Computed values

B₂O₃ (space group I4/mcm)
functional: DFT-r2SCAN
volume: 10.9 Å³/atom
experiment: B2O3 (P3121): volume = 9.05 Å³/atom (diffraction)

ErScNi (space group Pmc2₁)
functional: DFT-r2SCAN
volume: 20.4 Å³/atom